First-principles data

| Compound | Space group | measured | Theory | Mean atomic volume [Å³/atom] |
|---|---|---|---|---|
| SrAg7FeV7F48 | C2/m | - | DFT-r2SCAN | 14.9 |
| Be2(BO3)F | No. 167 | volume 10.16 Å³/atom (153 K, diffraction) | DFT-r2SCAN | 10.1 |
| Y2Ge3Te6 | No. 12 | - | r²SCAN+rVV10 | 30.8 |
| FrRaSiPN4 | No. 36 | - | r²SCAN+D4 | 17.1 |